At the hybrid DFT (HSE06) level, Hf5Nb3In4 (Cm) shows an enthalpy of formation of -0.13 eV per atom.

At the DFT-PBEsol level, Lu4PdAuCu2 (Pm) shows an enthalpy of formation of -0.57 eV per atom.

According to DFT (r2SCAN), Y5Pd4In (P4/mmm) has an enthalpy of formation of -0.86 eV per atom.

According to SevenNet-l3i5 (machine-learned potential), Rh4CuNi3Al4 (Amm2) has an enthalpy of formation of -0.26 eV per atom.

According to hybrid DFT (HSE06), ScAgTe2 (P-3m1) has an enthalpy of formation of -0.98 eV per atom.

At the r2SCAN+D3(BJ) level, ordered BiInS0.5Te2.5 (P2/m) shows an enthalpy of formation of -0.32 eV per atom.

According to PET-OMat-S (machine-learned potential), Sc4FeRh3 (I4/mmm) has an enthalpy of formation of -0.76 eV per atom.

At the vdW-DF2 level, ZrRhGa (P-62m) (remark: doubtful: it includes the strain energy of another functional's geometry) shows an enthalpy of formation of -0.66 eV per atom.

At the mBEEF level, TaCoAl (P-62m) (remark: doubtful: it includes the strain energy of another functional's geometry) shows an enthalpy of formation of -0.36 eV per atom.

According to DFT-PBEsol, PdAuCuSn2 (P3m1) has an enthalpy of formation of -0.23 eV per atom.

At the MACE-MPA-0 (machine-learned potential) level, Co5Ni3B4 (Amm2) shows an enthalpy of formation of -0.26 eV per atom.

At the revTPSS level, MgHg2S3 (Imm2) (remark: doubtful: it includes the strain energy of another functional's geometry) shows an enthalpy of formation of -0.54 eV per atom.

According to DFT (r2SCAN), La5AgIn4 (P4/mmm) has an enthalpy of formation of -0.57 eV per atom.

According to DFT (r2SCAN), La3TiBi5 (P63/mcm) has an enthalpy of formation of -0.94 eV per atom.

According to PET-OMat-S (machine-learned potential), D024 ZrPd3 (P63/mmc) has an enthalpy of formation of -0.82 eV per atom. Measurements on it find a formation enthalpy of -338 kJ/mol.

At the r2SCAN+SOC level, La3As2S (P-3m1) (remark: doubtful: it includes the strain energy of another functional's geometry) shows an enthalpy of formation of -2.08 eV per atom.

According to SevenNet-l3i5+D3(BJ) (machine-learned potential), a nanosheet of ordered Mg0.5Zn0.5Sn2O3 (Cm) (1-layer) has an enthalpy of formation of -1.38 eV per atom.

According to PET-OMat-S (machine-learned potential), ordered Ba0.5Sr0.5Te (R-3m) has an enthalpy of formation of -1.77 eV per atom.

According to rev-vdW-DF2, Sn2BiSbSe6 (R3) has an enthalpy of formation of -0.28 eV per atom.

At the SevenNet-0 (machine-learned potential) level, Pd5Sn (Cmmm) shows an enthalpy of formation of -0.33 eV per atom.

According to DFT (LDA), CaMg2CdTe4 (I4/mmm) has an enthalpy of formation of -0.89 eV per atom.

According to rev-vdW-DF2, Fe3Pt6MnNi2 (C2/m) (remark: not the ground state; doubtful: it includes the strain energy of another functional's geometry) has an enthalpy of formation of -0.18 eV per atom.

According to PET-OMat-S (machine-learned potential), Mg4Pt2PdAg (R-3m) has an enthalpy of formation of -0.68 eV per atom.

According to r2SCAN+rVV10, ordered MoSe1.5Te0.5 (Pm) has an enthalpy of formation of -0.57 eV per atom.

According to DFT (r2SCAN), MoRh3Al2 (P4/mmm) has an enthalpy of formation of -0.81 eV per atom.

According to PET-OMat-S (machine-learned potential), ScZr5Ru4 (P4/mmm) has an enthalpy of formation of -0.48 eV per atom.

At the DFT-PBEsol level, AuAgSn2 (P21/m) shows an enthalpy of formation of -0.10 eV per atom.

At the MS2 level, Ca3LaInSnGe4 (Pm) (remark: doubtful: it includes the strain energy of another functional's geometry) shows an enthalpy of formation of -0.65 eV per atom.

According to DFT-PBEsol, ScPt2Si (Cmcm) has an enthalpy of formation of -1.19 eV per atom.

According to DFT (r2SCAN), Ti4C3As (P63/mmc) has an enthalpy of formation of -1.05 eV per atom.

According to DFT-PBEsol, ordered Mg0.4Cd0.6O (Imm2) has an enthalpy of formation of -1.65 eV per atom.

At the hybrid DFT (HSE06) level, Sr4In2Au6Sn3Ge5 (Fmm2) shows an enthalpy of formation of -0.48 eV per atom.